DFT results

| compound | space group | case | method | remark | result | expt. |
|---|---|---|---|---|---|---|
| rhombohedral ordered Hg0.4Zn0.6S0.8Se0.2 | No. 160 | (11-20) slab, film thickness 4.0 Å | PBEsol+D3 | doubtful: it includes the strain energy of another functional's geometry | surface energy σ 0.52 J/m^2 | - |
| In2GaAs3 | P3m1 | (11-20) surface, 8.4 Å film | PBEsol | - | surface energy σ 0.53 J/m^2 | - |
| cubic calcium fluoride | - | F-site S, 1 of 16 replaced | optB88-vdW | - | net spin magnetic moment per cell 1 μB; largest on-site spin moment 0.682 μB | - |
| A-type lutetium oxide | No. 164 | Lu-site Pb, -1.5% (0001) epitaxial strain, dopant fraction 1/12 | PBEsol | doubtful: the moment doesn't fit the electron count, so bands are partly filled on this k-mesh | net spin magnetic moment per cell 0.893 μB; largest on-site spin moment 0.212 μB | - |
| tetragonal NbTa2C3 | No. 139 | (001) slab, film thickness 13.5 Å | PBE | - | average nearest-neighbor distance 2.185 Å; extent of the slab's atomic coordinates along the surface normal 11.35 Å; minimum nearest-neighbour distance 2.078 Å | - |
| tetragonal MnYAs2 | No. 129 | (100) slab, film thickness 5.8 Å | MACE-MPA-0 (machine-learned potential) | - | surface energy σ 1.13 J/m^2 | - |
| monoclinic Al3Ga2NP4 | No. 8 | (010) slab, film thickness 7.4 Å | PBE | - | E_vac − E_VBM 5.65 eV | - |
| trigonal ordered Cd0.5Hg0.5Se | No. 156 | (11-20) slab, film thickness 8.7 Å | revPBE | - | calculated VBM–CBM gap 1.43 eV | - |
| monoclinic BiSbSe2Te | No. 10 | - | LDA | - | calculated minimum direct energy gap 0.161 eV | BiSbSe2Te (tetradymite solid solution, R-3m): band gap = 0.3 eV (77 K, scanning tunneling spectroscopy) |
| fcc nickel | - | - | PBEsol | - | elastic stiffness coefficient c44 150.7 GPa; largest on-site spin moment 0.674 μB; polycrystalline Poisson's ratio ν (Hill average) 0.293; v_L (polycrystal) 6.341 km/s; transverse wave speed c_T in a polycrystalline solid 3.429 km/s; Debye temperature derived from elastic moduli 522.3 K | C44 = 131.7 GPa (0 K), ordered moment = 0.62 μB (for Ni, neutron scattering), Poisson's ratio = 0.31 (293 K), longitudinal speed of sound = 5.6 km/s (approximate), transverse speed of sound = 2.988 km/s (polycrystal, ultrasonic), Debye temperature = 440 K (calorimetric, fit at T near theta/2) |
| orthorhombic HfGeSn2O8 | No. 71 | - | PBE | - | cell volume per atom 12.0 Å³/atom | - |
| In4TeSe2S | P3m1 | Bi substituting for S, 1 in 4 | r²SCAN | doubtful: the moment doesn't fit the electron count, so bands are partly filled on this k-mesh | calculated maximum bandgap in the neighbourhood of the Fermi energy 0.221 eV; calculated E_gap (HOMO-LUMO) 0.000 eV | - |
| Ga2AlNAs2 | Imm2 | (010) surface, 7.7 Å film | HSE06 | - | calculated VBM–CBM gap 0.90 eV | - |
| rock salt zirconium nitride | - | neutral N self-interstitial, 32 atoms per supercell | r²SCAN | - | maximum host-atom displacement Δr_max 0.328 Å | - |
| trigonal CuAu2 | No. 164 | (0001) slab, film thickness 19.9 Å | PBEsol | - | average nearest-neighbor distance 2.663 Å; extent of the slab's atomic coordinates along the surface normal 17.55 Å; minimum nearest-neighbour distance 2.661 Å | - |
| monoclinic Al4SiO8 | No. 12 | - | PBEsol | - | cell volume per atom 9.6 Å³/atom | - |